Simulation summary

Within r²SCAN, a nitrogen interstitial defect in LiY5Al3 in P63/mcm, No. 193 is found to have a change in total magnetic moment of the cell on adding one N atom of -1.02 μ_B.
Within r²SCAN, Hf3Ru2Tl2 in I4/mmm, No. 139 is found to have a V/N of 20.1 Å3/atom.
Within r²SCAN+rVV10, B4 magnesium selenide is found to have a total magnetic moment per atom of 0.00 μB per atom.
Mg6B14O26(SO4) in F23 was studied in r²SCAN, where its ΔEf equals -2.62 eV per atom.
Y5Te6 in R-3m, No. 166 (non-spin-polarized) was studied in r²SCAN+rVV10, where its V/N equals 31.4 Å3/atom.
Cu2Ti5O12 in P2/c, No. 13 was studied in r²SCAN+U+rVV10, where its ΔEf equals -2.72 eV per atom.
Within r²SCAN, Zr2NiRuSi2 in Pmc21, No. 26 is found to have a mean E_vac for a set of vacancies of 2.15 eV.
Within HSE, ZrTe2O8 in C2/c is found to have a computed minimum vertical gap between the valence and conduction bands of 4.37 eV and a computed fundamental gap including spin–orbit effects of 4.38 eV.
In experiments on HfGa3 (I4/mmm), the volume is 17.01 Å³/atom (diffraction) and the formation enthalpy is -169 kJ/mol, or -0.439 eV per atom (give or take 0.028, by direct synthesis calorimetry). Within a learned potential, on a structure that the potential relaxed and DFT didn't, HfGa3 in P63/mmc, No. 194 is found to have a mean atomic volume of the structure optimised with a machine-learned potential and not with DFT of 17.16 Å3/atom, a formation energy from a machine-learning potential on its own relaxed structure without DFT relaxation of -0.353 eV per atom and an energy relative to competing phases from a machine-learning potential, on a geometry optimized with the potential but not with DFT of 103 meV/atom.
Within r²SCAN, GaRhO3 in P63/mmc, No. 194 is found to have a ΔEf of -1.50 eV per atom.
Within r²SCAN, VW in Pm-3m is found to have a rigidity modulus of 61 GPa and an elastic modulus of 169 GPa.
La3Co in Pnma, No. 62 was studied in r²SCAN, where its volumetric mass density equals 6.59 g/cm^3, its cohesive energy equals 4.15 eV per atom and its electronic DOS g(EF) equals 0.944 per eV per atom.
Within HSE, TlSr2TaO6 in P21/c, No. 14 is found to have a computed minimum vertical gap between the valence and conduction bands of 4.13 eV and a computed fundamental gap including spin–orbit effects of 3.70 eV.
Within r²SCAN, CaAl2As2 in P63/mmc, No. 194 is found to have a ΔEf of -0.83 eV per atom.
The (001) surface of Ni21B20 in C2/m was studied in RPBE, where its C adsorption energy (RPBE) equals 2.24 eV.
Ti16N17 in P-6m2, No. 187 was studied in r²SCAN, where its volumetric mass density equals 5.31 g/cm^3, its decomposition energy (negative if stable) equals 74 meV/atom, its cohesive energy equals 6.57 eV per atom and its electronic DOS g(EF) equals 0.37 per eV per atom.